Simulation summary

According to DFT-PBE, FeAl in Pm-3m (+1.6% biaxial strain in the (001) plane, other dimensions held) has a magnetic moment of 0.36 μB/atom.
According to MACE-MPA-0 (machine-learned potential), NbMnLi2O4 in Imma, orthorhombic (-0.75% biaxial strain in the (010) plane) has an average volume per atom of 10.4 A^3/atom.
According to DFT-PBEsol, Zr2TiHfO8 in I-42m, tetragonal (-1.5% biaxial strain in the (110) plane) has a calculated energy gap of 3.33 eV.
At the DFT-PBEsol level, AlIn2P2As in P3m1, trigonal shows a hole effective mass (harmonic mean over directions) of 0.137 mₑ, a modulus of rigidity (Hill average) of 33.22 GPa, an aggregate Young's modulus Y (VRH) of 85.70 GPa, a c11 of 118.8 GPa and a c12 of 45.55 GPa.
At the PBE0@PBE level, FeSi-type ruthenium monosilicide in P213, cubic shows a calculated energy gap of 1.08 eV. When it is measured, the band gap is 0.26 eV (electrical transport).
At the PET-OMAD-S (machine-learned potential) level, 1T-PtSe2 in P-3m1 (remark: doubtful: it includes the strain energy of another functional's geometry) shows a formation enthalpy of -0.41 eV per atom.
According to DFT-PBEsol, B4 magnesia (+3% biaxial strain in the (11-20) plane, other dimensions held) (remark: without LO-TO splitting) has a highest-frequency Γ mode without LO–TO splitting of 501 cm^-1. Experiment gives unstrained MgO (rocksalt, Fm-3m) a highest zone-centre phonon of 401 cm⁻¹ (powder, IR absorption).
According to MEAM (force field), SiC7 in P-43m, cubic (+1.6% biaxial strain in the (001) plane) has an average volume per atom of 6.1 A^3/atom.
At the PBE+D3(BJ) level, CdPb2I6 in P3m1, trigonal shows an a-axis lattice constant of 4.421 Å, a cell length c of 20.96 Å, a crystallographic density D_x of 6.030 g/cm³ and an average distance from each atom to its closest neighbor of 3.161 Å.
At the DFT-PBE level, SnMoTe4 in P3m1, trigonal (remark: doubtful: it includes the strain energy of another functional's geometry) shows a formation enthalpy of 0.02 eV per atom.
At the DFT-PBE level, Sn6As3I2Cl in C2/m, monoclinic (at 1.5 GPa) shows a d_max from As to its first coordination shell of 2.941 Å and a (V − V_0)/V_0 of -3.752 %.
At the DFT-r2SCAN level, GaInBi2O6 in P-6m2, hexagonal (remark: doubtful: it includes the strain energy of another functional's geometry) shows a formation enthalpy of -1.48 eV per atom.